Calculated properties

Nb<sub>4</sub>SiC<sub>2</sub>Sb in P-6m2, No. 187; PBEsol; mean atomic volume: 14.6 Å3/atom
wurtzstannite Cu<sub>2</sub>ZnSnSe<sub>4</sub>; PBEsol; mean atomic volume: 22.6 Å3/atom [experimental value: Cu2ZnSnSe4 (I-42m): volume = 22.93 Å³/atom (diffraction)]
Ag2In2Zr2Te5Se in Pm; r²SCAN; mean atomic volume: 29.4 Å3/atom
CuInTe<sub>2</sub> in I-42d, No. 122; PET-OMAD-S (machine-learned potential); mean atomic volume: 29.7 Å3/atom [experimental value: volume = 29.33 Å³/atom (diffraction)]
HfTe2 in P63mc, +2% biaxial strain in the (0001) plane; r2SCAN+rVV10; mean atomic volume: 32.2 Å3/atom
NbVRe<sub>2</sub> in Fm-3m, No. 225; HSE06; mean atomic volume: 14.9 Å3/atom
YMgAl4 in F-43m; MACE-MPA-0 (machine-learned potential); mean atomic volume: 19.6 Å3/atom
AgScGeS<sub>4</sub> in I-4, No. 82; PET-OMAD-S (machine-learned potential); mean atomic volume: 24.2 Å3/atom
LiAgIn<sub>2</sub>S<sub>4</sub> in I-4, No. 82; r²SCAN; mean atomic volume: 23.7 Å3/atom
MnF<sub>3</sub> in Pm-3m, No. 221; MS1; mean atomic volume: 14.1 Å3/atom [experimental value: MnF3 (C2/c): volume = 12.55 Å³/atom (diffraction)]
MgZrNi<sub>2</sub> in Fm-3m, No. 225; PET-MAD-S 1.6 (machine-learned potential); mean atomic volume: 14.9 Å3/atom
Al<sub>4</sub>CO<sub>4</sub> in Cmc2<sub>1</sub>, No. 36; PET-OMAD-S+D3(BJ) (machine-learned potential); mean atomic volume: 12.3 Å3/atom [experimental value: volume = 12.46 Å³/atom (diffraction)]
Zr2Nb2AlGa in Cmcm; HSE12s; mean atomic volume: 19.1 Å3/atom
LaNi in R-3m, No. 166; r²SCAN; mean atomic volume: 26.2 Å3/atom
ICl<sub>3</sub> in P-1, No. 2; PBEsol+D3; mean atomic volume: 26.2 Å3/atom [experimental value: volume = 29.24 Å³/atom (123 K, diffraction)]
CuGaW<sub>2</sub>O<sub>6</sub> in R3, No. 146, (0001)-plane biaxial strain: +1.6%; HISS; mean atomic volume: 10.6 Å3/atom
Ba<sub>2</sub>SrRuO<sub>6</sub> in I4/m, No. 87, (001)-plane biaxial strain: -1%; PBEsol (remark: not the ground state); mean atomic volume: 15.0 Å3/atom
Si<sub>4</sub>GeSn<sub>3</sub> in Cmm2, No. 35; GFN1-xTB (tight binding) (remark: doubtful: this method may have relaxed the cell to another structure than the given one); mean atomic volume: 24.7 Å3/atom
Hf1 Mo2 S8 W1 in P$\bar{6}$m2; rVV10; mean atomic volume: 19.5 Å3/atom
Ca2P2O7 in C2/m; optB88-vdW; mean atomic volume: 13.2 Å3/atom [experimental value: Ca2P2O7 (P41): volume = 12.27 Å³/atom (diffraction)]
Sr<sub>3</sub>InO in Pm-3m, No. 221, (001)-plane biaxial strain: +2%; revTPSS; mean atomic volume: 28.5 Å3/atom
Y<sub>2</sub>RuNiZn in Imm2, No. 44, (001)-plane biaxial strain: -2%; HSE06; mean atomic volume: 18.7 Å3/atom
Al<sub>6</sub>P<sub>3</sub>AsSb<sub>2</sub> in P3m1, No. 156, ε_[0001] = +0.5%, uniaxial; PET-MAD-S 1.6 (machine-learned potential); mean atomic volume: 23.8 Å3/atom
MgTe in F-43m, +2.4% uniaxial strain along [001]; r²SCAN; mean atomic volume: 33.9 Å3/atom [experimental value: unstrained MgTe (P63mc): volume = 32.42 Å³/atom (diffraction)]